With HSE06, we obtain for WTc2P12 (C2/c) a computed band gap of 0.36 eV.
With HSE06, we obtain for Al₄C₂SeS (P3m1) a mean atomic volume of 17.2 Å^3/atom.
With r2SCAN+rVV10, we obtain for Hg₅SeS₄ (P3m1) a Wulff shape flatness of 1 and a weighted surface energy of the Wulff shape of 0.34 J m⁻².
Calculations on MgIn₂N₂ (R-3m) with HSE06 yield a hole Fermi surface complexity factor (HSE06) of 19.5, a m_h* in the lightest direction (HSE06) of 0.19 m_0, a HSE06-calculated hole mass m_h along the highest-mass direction of 3.96 m_0, a smallest HSE06 direct gap between the top two valence bands near the band edge of 0.38 eV, an assured hole Fermi surface complexity factor (HSE06) of 19.5 and an assured hole density-of-states effective mass (HSE06) of 3.82 m_0.
Calculations on SrCo4O8 (R-3m) with HSE06 (remark: the magnetic order is undecided) yield a maximum local magnetic moment of 1.00 μB, a magnetic polarization J of 0.15 T and an energy by which FM order is favored over the best competing order of -1 meV per magnetic atom.
Calculations on Li in an interstitial position in AgHg₂AlS₄ (I-42m) with the study of a defect (r2SCAN, against HSE06's band edges) yield a mid-gap defect formation energy in the most favourable chemical-potential limit of 0.26 eV and an interstitial E_f at E_F = E_g/2 (elemental chemical potential) of -2.00 eV.
In the lab, C6I6 (P21/c) shows a bulk modulus of 10.3 GPa (high-pressure powder X-ray diffraction). Calculations on hexaiodobenzene (C₆I₆) with r2SCAN+rVV10 yield a bulk elastic modulus of 16 GPa.
With r2SCAN, we obtain for Ti₄In₂CN (P-3m1) a magnetic moment of 0.00 μB per atom.
Experiment gives Ba2Si (Pnma) a formation enthalpy of -107 kJ/mol, or -0.371 eV/atom (powder, Knudsen effusion vapour pressures). Calculations on dibarium silicide (Ba₂Si) (Pnma) with r2SCAN yield a formation energy of -0.45 eV atom⁻¹.
Calculations on BeIn2Te4 (I-4) with r2SCAN+rVV10 yield a formation energy of -0.44 eV atom⁻¹.
Calculations on the (11-22) surface plane of molybdenum phosphide (MoP) (P-6m2) with r2SCAN+rVV10 yield a WF of 4.60 eV.
With r2SCAN, we obtain for the (21-31) surface of Sc3AlO6 (R-3) an IP of 6.06 eV.
Calculations on palladium selenite (PdSeO₃) (C2/m) (gap: HSE06, wavelength: 589, thickness: 500) with r2SCAN+rVV10 with independent particles and HSE06's gap yield a variation of the optical absorption onset with polarisation of 0.50 eV, an α at λ = 589 nm of 0.00 per μm, a theoretical maximum solar cell efficiency for a film 500 nm thick of 5.7 % and an ion-clamped dielectric constant within the independent-particle approximation (IPA) of 4.68.
Calculations on RbPt₂S₃ (R-3m) with r2SCAN yield a rigidity modulus of 17 GPa and a Young's modulus of 44 GPa.
With r2SCAN, we obtain for La5Tl2Bi2 (Cmce) (remark: the magnetic order is undecided) a maximum local magnetic moment of 0.15 μB, a magnetic polarization J of 0.04 T and an absolute spin polarisation at the Fermi level of 84 %.
Calculations on D022 ZrAl3 (I4/mmm) with r2SCAN yield a mean atomic volume of 17.4 Å^3/atom.
With r2SCAN, we obtain for the (20-1) surface of Ag4In3Ga(SeO4)8 (C2/m) a γ_surf of 0.30 J m⁻².
With the study of doping limits (r2SCAN+rVV10, against HSE06's band edges), we obtain for MgHg₃Se₄ (P-43m) an n-type doping limit below the CBM of -0.57 eV, a p-type Fermi-level pinning energy above the valence-band maximum of 0.07 eV and a higher of the two doping limits, each measured into the gap from its band edge of 0.07 eV.
With r2SCAN+rVV10, we obtain for the (11-23) surface of RbHgAs (P63/mmc) (remark: perhaps lowered by a distortion) a γ_surf of 0.42 J m⁻².
With HSE06, we obtain for BiInS2 (P21/m) a computed band gap of 0.00 eV.
Calculations on Na₂PtS₂ (Cmc2₁) with HSE06 yield a computed band gap of 2.24 eV.
With r2SCAN, we obtain for SrAu₁₀Zn₂ (Fmmm) a rigidity modulus of 17 GPa and a Young's modulus of 49 GPa.
Calculations on Ba4Ir6O19 (I23) with r2SCAN yield a rigidity modulus of 48 GPa and a Young's modulus of 128 GPa.
Calculations on Ti₆TlSn (Pm-3) with r2SCAN yield a mean atomic volume of 18.4 Å^3/atom.